crystal; symmetry; case; expt.; functional; average volume per atom [Å³/atom]
cadmium chloride; R-3m; -; volume = 24.94 Å³/atom (diffraction); PBE+D3(BJ); 25.0
Ga3NAs2; I-4m2; -; -; PET-OMAD-S (machine-learned potential); 18.3
Al2PAs; P-4m2; +1.5% biaxial strain in the (001) plane; -; PET-MAD-S 1.6 (machine-learned potential); 22.0
hexagonal gallium nitride; -; -1.5% (0001) biaxial strain; unstrained GaN (P63mc): volume = 11.52 Å³/atom (diffraction); AM05; 11.1
Ga2NP; R3m; -; -; DFT (PBEsol); 15.5
Cd4Te3S; P-43m; -; -; DFT (PBEsol); 31.7
alpha-lithium aluminate; -; -0.8% (11-20) biaxial strain; unstrained LiAlO2 (P41212): volume = 10.52 Å³/atom (diffraction); MACE-MPA-0 (machine-learned potential); 8.2
HfNbCN; P4/mmm; -; -; PET-OMat-S (machine-learned potential); 11.6